Simulation summary

Crystal & Space group & Case & Theory & Remark & Result & lab value \\
\hline
galaxite (Al$_{2}$MnO$_{4}$) & - & - & optB88-vdW & - & C$_{33}$ 263 GPa; C$_{44}$ 93.9 GPa; C$_{66}$ 93.9 GPa & C44 = 124.9 GPa (single crystal, Brillouin scattering) \\
cubic CoKF$_{3}$ & - & - & PBEsol, Reuss's bound at 300 K, on the crystal relaxed again in that & - & incompressibility 75 GPa & bulk modulus = 75.19 GPa (perovskite, 298 K, isothermal, ultrasonic pulse) \\
antifluorite K$_{2}$S & - & - & PBE0 & - & unit-cell parameter a 7.406 Å & a = 7.39 Å (fluorite, X-ray diffraction) \\
EuB6 & Pm-3m & - & vdW-DF2 & - & C$_{33}$ 410 GPa; C$_{44}$ 69.3 GPa; C$_{66}$ 69.3 GPa & C44 = 60 GPa (single crystal, 200 K, ultrasonic) \\
Bi2Mo2O9 & P21/c & - & HSE06 & the highest polar mode's & TO phonon frequency at Γ 970 1/cm & - \\
Ti$_{2}$Na$_{2}$Sb$_{2}$O & I4/mmm & - & optB88-vdW & - & ΔE$_{f}$ -1.19 eV/atom & - \\
tetragonal TlInTe2 & I4/mcm & - & r2SCAN0 & - & calculated smallest direct band-gap energy E$_{g}$,dir 2.06 eV & - \\
Cr$_{5}$B$_{3}$ & I4/mcm & - & r2SCAN & - & net spin moment 0.00 μ_B/atom & - \\
SrAuSi3 & I4mm & - & r2SCAN & - & binding energy per atom relative to free atoms 4.21 eV/atom & - \\
CdLi$_{2}$GeS$_{4}$ & Pmn2$_{1}$ & structure relaxed at the r²SCAN level & HISS & - & calculated E$_{gap}$ 3.98 eV & band gap = 3.1 eV \\
zircon-type VEuO$_{4}$ & - & - & rVV10 & - & net spin moment 1.00 μ_B/atom & - \\
strontianite (SrCO$_{3}$) & Pnma & - & revPBE+D3 & - & atomic volume 13.2 Å^3/atom & volume = 12.84 Å³/atom (diffraction) \\